First-principles data

- CuKS (Pnma, orthorhombic): r²SCAN+rVV10 net magnetic moment 0.00 μB/atom
- SrSiO3 (P-1): r2SCAN volume 14.2 Å³/atom; vs observed: SrSiO3 (C2/c): volume = 14.87 Å³/atom (293 K, diffraction)
- CaNdCoO4 (I4mm): r²SCAN+U strongest infrared line 666 cm⁻¹, strength of the strongest infrared line 2020 km/mol per formula unit, strength per volume of all the infrared lines 77.61 km/mol per Å³, share of the strongest infrared line in the strength of all 32 %, highest vibration at Γ, without the longitudinal shift 666 cm⁻¹
- Y2N (R-3m, rhombohedral): r²SCAN+rVV10, harmonic lowest phonon among the waves that double the cell (negative if imaginary) by r2SCAN 41 cm⁻¹, highest phonon at Γ without the LO shift by r2SCAN 384 cm⁻¹, lowest optical phonon at Γ (negative if imaginary) by r2SCAN 137 cm⁻¹, mean phonon frequency by r2SCAN 225 cm⁻¹, zero-point energy by r2SCAN 41.9 meV per atom, ratio of the lowest phonon gap's upper edge to its lower (1 if there is no gap) by r2SCAN 1.38